LaTi$_{2}$SbO$_{6}$ in Cm, at 8 GPa; PBEsol; volume 12 Å³/atom
titanium dioxide-II in Pbcn; MACE-MPA-0 (machine-learned potential); volume 11 Å³/atom [experimental value: TiO2 (P42/mnm): volume = 10.39 Å³/atom (diffraction)]
Na$_{2}$MnSnTe$_{4}$ in Cm; MACE-MPA-0 (machine-learned potential); volume 30 Å³/atom
ordered Sn$_{0.2}$Ge$_{0.1}$Si$_{0.7}$ in R3m, -3% biaxial strain in the (0001) plane; PET-OMAD-S (machine-learned potential); volume 22 Å³/atom
Ga$_{2}$Al$_{2}$N$_{3}$As in P3m1; PBE; volume 14 Å³/atom
ordered Ta$_{0.5}$Nb$_{0.5}$As$_{0.5}$P$_{0.5}$ in Imm2, -1.2% biaxial strain in the (010) plane; SevenNet-0 (machine-learned potential); volume 17 Å³/atom
SnPbSi$_{6}$ in R3m, -1.5% biaxial strain in the (0001) plane; optB88-vdW; volume 24 Å³/atom
NbMoSe$_{2}$S$_{2}$ in P3m1, P3m1 order with 20% unlike pairs; LDA; volume 19 Å³/atom
Ti$_{4}$CN$_{3}$ in C2/m, +1% biaxial strain in the (010) plane; PBE; volume 10 Å³/atom
wurtzite zinc sulfide in P6$_{3}$mc, -3% uniaxial strain along [1-100]; PET-OMAD-S (machine-learned potential); volume 19 Å³/atom [experimental value: unstrained ZnS (P63mc): volume = 19.81 Å³/atom (diffraction)]
TiCrC$_{2}$ in R-3m, -1.6% biaxial strain in the (11-20) plane; SevenNet-l3i5 (machine-learned potential); volume 9 Å³/atom
Ti$_{2}$Ru$_{3}$RhAl$_{2}$ in P4/mmm, +2% biaxial strain in the (001) plane; PBE; volume 15 Å³/atom
GeTi$_{3}$O$_{8}$ in P312; r2SCAN (remark: doubtful); volume 23 Å³/atom
ordered InGa$_{0.5}$Al$_{0.5}$Se$_{3}$ in R3; PBE+D3(BJ); volume 23 Å³/atom
Lu2Mn2O7 in Fd-3m; SevenNet-l3i5 (machine-learned potential); volume 11 Å³/atom
KLaHfBiO$_{6}$ in F-43m; MACE-MPA-0 (machine-learned potential); volume 15 Å³/atom
Nb$_{3}$ZrCN$_{3}$ in Pm, -2.4% biaxial strain in the (001) plane; CHGNet 0.3.0 (machine-learned potential); volume 11 Å³/atom
RuMo$_{2}$ in I4/mmm; vdW-DF-cx; volume 15 Å³/atom
PbSi$_{4}$C$_{7}$ in P-6, +1.5% uniaxial strain along [1-100]; PBE+D3(BJ); volume 14 Å³/atom
Ca$_{3}$MnReSe$_{7}$ in I4mm; PET-OMat-S (machine-learned potential); volume 26 Å³/atom
Mg$_{5}$ZnO$_{6}$ in C2/m, +1% biaxial strain in the (001) plane; PET-MAD-S 1.6 (machine-learned potential); volume 9 Å³/atom
IrO$_{2}$ (iridium oxide) in P4$_{2}$/mnm, -3% uniaxial strain along [110]; PBEsol; volume 10 Å³/atom [experimental value: unstrained IrO2 (P42/mnm): volume = 10.68 Å³/atom (diffraction)]
LiCuB$_{2}$C$_{2}$ in Imm2, +0.8% uniaxial strain along [001]; PET-OMAD-S (machine-learned potential); volume 8 Å³/atom
TaNbSe$_{5}$ in Pmm2; r2SCAN; volume 33 Å³/atom